trigonal CoAuAl3 [P3m1], uniaxial [0001] strain of +2% | EAM (force field) | volume 17.0 Å³ per atom
W3MoFe8 [P3m1], +2% biaxial strain in the (10-10) plane | DFT (PBE) (remark: doubtful) | net magnetic moment 0.39 μB per atom
Tc2Al [I4/mmm], -2.25% uniaxial strain along [001] | optB88-vdW | density of states within about 0.2 eV of the Fermi level 0.575 states/eV per atom | mean Fermi velocity 4.331 10⁵ m/s | energy relative to the unstrained cell 3.489 meV/atom | uniaxial stress, positive in tension -3.389 GPa
Pt5RuGe2Si [Pm], -1% biaxial strain in the (100) plane | DFT (PBEsol) | density of states within about 0.2 eV of the Fermi level 0.556 states/eV per atom
orthorhombic Ag5CuSn2 [Pmm2], uniaxial [100] strain of +1.2% | DFT (PBE) | lattice constant a 4.841 Å | lattice constant b 5.928 Å | lattice constant c 5.221 Å | density 9.312 g/cm³ | mean distance to the nearest neighbour 2.919 Å | shortest distance from Sn to its first shell of neighbours 2.929 Å
CoFe [Pm-3m] | DFT (PBE) | elastic Debye temperature 495.4 K
trigonal MgZn2S2Se [P3m1] | SevenNet-0 (machine-learned potential) (remark: without LO-TO splitting) | highest zone-center phonon frequency 332 cm⁻¹
hexagonal Mg2SbTe2 [P63/mmc] | r2SCAN+D3(BJ) (remark: doubtful) | density of states within about 0.2 eV of the Fermi level 0.887 states/eV per atom
orthorhombic Mg2Cu3O5 [Imm2] | DFT (PBEsol) (remark: doubtful) | density of states within about 0.2 eV of the Fermi level 0.381 states/eV per atom
GeS2, two-dimensional (2D) nanosheet | vdW-DF-cx | electron affinity 3.92 eV
SrPbHfTiO6 [I-4], +2% biaxial strain in the (100) plane | LAK | hole mass (harmonic mean over directions) 1.087 m_e
rhombohedral Ti3Ni4 [R-3] | MEAM (force field) | volume 12.7 Å³ per atom [expt.: volume = 13.03 Å³/atom (293 K, diffraction)]